1. Mo₅B₂Si (T2), -2.4% biaxial strain in the (001) plane: PBEsol calculated bandgap energy 0.00 eV; vs measured: unstrained Mo5B2Si (Mo5B2Si type (T2 phase), I4/mcm): band gap = 0 eV (a metal, no gap)
2. Co₂PdSi₆ in P-3m1: PBEsol calculated bandgap energy 0.00 eV
3. BaSnS₂ in P2₁/c, +3% biaxial strain in the (010) plane, other dimensions held: LDA calculated bandgap energy 1.66 eV; vs measured: unstrained BaSnS2 (monoclinic, P21/c): band gap = 2.4 eV
4. beta-mercury sulfide in F-43m: HSE03 calculated bandgap energy 0.20 eV; vs measured: HgS (F-43m): optical gap = 0.54 eV (film, absorption edge from transmission and reflection)
5. CsCl-type SiRu in Pm-3m: AM05+SOC calculated bandgap energy 0.00 eV; vs measured: SiRu (P213): band gap = 0.26 eV (electrical transport)
6. ZrNi₄Zn in F-43m, +1.6% uniaxial strain along [001], other dimensions held: PW91 calculated bandgap energy 0.00 eV
7. scandium(III) telluride (Sc₂Te₃), two-dimensional structure: HSE06 calculated bandgap energy 1.31 eV
8. AlGaS₂Te in Imm2: PBEsol calculated bandgap energy 1.89 eV
9. PdAu in R-3m, +1% biaxial strain in the (0001) plane, other dimensions held: PW91 calculated bandgap energy 0.00 eV
10. L11 PdPt in R-3m, +1.5% shear strain between [11-20] and [0001]: LDA calculated bandgap energy 0.00 eV
11. W₂S₃Se, two-dimensional structure, +4% uniaxial strain along a shortest lattice vector, other dimensions held: HSE06 calculated bandgap energy 1.86 eV
12. VSnS₄ in P3m1: HSE06 calculated bandgap energy 0.44 eV
13. HfNb₃N₄ in R-3m, at 4 GPa: PBEsol calculated bandgap energy 0.00 eV
14. BaAl₂HfO₆ in Imm2: HSE06@PBE calculated bandgap energy 5.68 eV
15. tungsten disulfide (WS₂) in P6₃/mmc, +1.6% biaxial strain in the (0001) plane, other dimensions held: PBEsol0 calculated bandgap energy 2.06 eV; vs measured: unstrained WS2 (P63/mmc): band gap = 1.3 eV (approximate)
16. NaCl-type silver iodide: GLLB-SC calculated bandgap energy 0.93 eV; vs measured: AgI (wurtzite, P63mc): band gap = 2.8 eV (300 K)